Simulation summary

TiAl3-type TaPd3 was studied in DFT (PBEsol), where its average volume per atom equals 14.9 Å³ per atom. In experiments on it, the volume is 15.01 Å³/atom (diffraction).
Within hybrid DFT (HSE06), Sc3TiSn2N2 (P3m1) (-0.8% biaxial strain in the (0001) plane) is found to have an average volume per atom of 15.9 Å³ per atom.
Within rVV10, C7H7IN2S (P-1) (at 2 GPa) is found to have an average volume per atom of 11.0 Å³ per atom.
Within PET-OMat-S (machine-learned potential), dicobalt germanide (Pnma) is found to have an average volume per atom of 11.6 Å³ per atom.